* FeInB2O6 (R-3, No. 148), substitutional zinc impurity at the indium site (Zn(In)), substitution level 1/4: GGA-PBEsol (remark: not the ground state) ΔE_sub 1.71 eV
* LiSi2As3 (Imm2, No. 44): HISS+SOC volume per atom 21.1 Å^3/atom
* PtRhV6 (Pm-3, No. 200), substitutional cobalt impurity at the rhodium site (Co(Rh)), substitution level 1/4: HSE ΔE_sub 1.66 eV
* Zn8ScMg3 (P3m1, No. 156), neutral scandium-on-zinc antisite (Sc(Zn)) (site 4 of 4), relative to the pure elements, supercell of 36 atoms: BEEF-vdW (remark: doubtful: it includes the strain energy of another functional's geometry) defect formation enthalpy ΔHf 0.68 eV
* IrB, (100) slab, around 8 angstroms thick, outermost iridium swapped out for cobalt: r²SCAN magnetization M 0.22 μB per atom
* Ga3AlZn2Cu4 (Pmm2, No. 25): r²SCAN volume per atom 14.4 Å^3/atom
* Ir7Cr (Fm-3m, No. 225), substitutional platinum impurity at the iridium site (Pt(Ir)) (next to 12 Ir), substitution level 1/28: GGA-PBEsol DOS within ~0.4 eV of EF 0.879 states/eV per atom, spin polarization near the Fermi level 12.16 %, maximum site-projected spin moment 1.829 μ_B
* Ga4Ag5(110) surface (I4/mmm, No. 139), thickness t = 7.0 Å: GGA-PBEsol workfunction 4.47 eV
* hexagonal InYO3 (P63cm, No. 185), substitutional germanium impurity at the oxygen site (Ge(O)) (site 3 of 4), substitution level 1/18: r²SCAN lattice parameter a 6.457 Å, c-axis lattice parameter 12.43 Å, mean distance between the dopant and its 4 nearest neighbours 2.547 Å, relative change in volume per atom 5.562 %
* BaPdSn3 (I4mm), neutral Pd interstitial, 25-atom cell, from the pure elements: BEEF-vdW (remark: doubtful: it includes the strain energy of another functional's geometry) defect formation enthalpy ΔHf 0.08 eV
* WCs2ClBr5 (I4mm, No. 107), substitutional rubidium impurity at the cesium site (Rb(Cs)), substitution level 1/8: r²SCAN DOS within ~0.4 eV of EF 0.851 states/eV per atom
* Na4Cd4P2BiSb (Pm): vdW-DF2 (remark: doubtful: it includes the strain energy of another functional's geometry) mixing energy relative to Na2Cd2PSb and Na2Cd2PBi in the R3m structure 0.883 meV per atom
* Sn2InAg(110) surface (P4/mmm, No. 123), thickness t = 11.7 Å: HSE (remark: doubtful: it includes the strain energy of another functional's geometry) surface energy per unit area 0.39 J/m²
* In3Mg2Ca3 (Immm, No. 71): PET-OMat-S (machine-learned potential) ΔEf -0.32 eV per atom
* ZnCN2 (I-42d, No. 122): HSE calculated VBM–CBM gap 4.86 eV; vs observed: band gap = 4.32 eV (indirect gap)
* RuTiO3 (R-3, No. 148), neutral boron at an interstitial site (B(i)), 40-site supercell: HSE calculated largest energy gap near the Fermi level 1.247 eV, calculated HOMO-LUMO gap 1.247 eV, total magnetization of the cell 1 μ_B, maximum site-projected spin moment 0.613 μ_B
* GaIn3PAs3(11-20) surface (P3m1, No. 156), thickness t = 8.4 Å: HISS ionisation energy 5.82 eV
* Ni3CoGe4 (Pm, No. 6), neutral nickel vacancy (V(Ni)) (site 1 of 3), 32-site supercell: DFT-LDA DOS within ~0.4 eV of EF 0.394 states/eV per atom
* TiSi2C3(11-20) surface (P3m1, No. 156), thickness t = 4.7 Å: GGA-PBEsol surface energy per unit area 2.54 J/m²
* Zn2SrP2(101) surface (I4/mmm, No. 139), thickness t = 11.2 Å: HSE calculated min. direct gap 1.752 eV; vs observed: bulk Zn2SrP2 (P-3m1): smallest direct gap = 1.89 eV (powder, diffuse reflectance)
* AlBNP (R3m, No. 160): HSE06+D3(BJ) calculated largest energy gap near the Fermi level 1.556 eV, calculated HOMO-LUMO gap 1.556 eV
* Nb3Ti7 (C2/m, No. 12): GGA-PBEsol shortest interatomic distance 2.650 Å
* CoFe3Mn (Imm2, No. 44): GGA-PBEsol (remark: doubtful) volume per atom 10.2 Å^3/atom
* Sc2VAlO6 (R3): r²SCAN calculated HOMO-LUMO gap 0.827 eV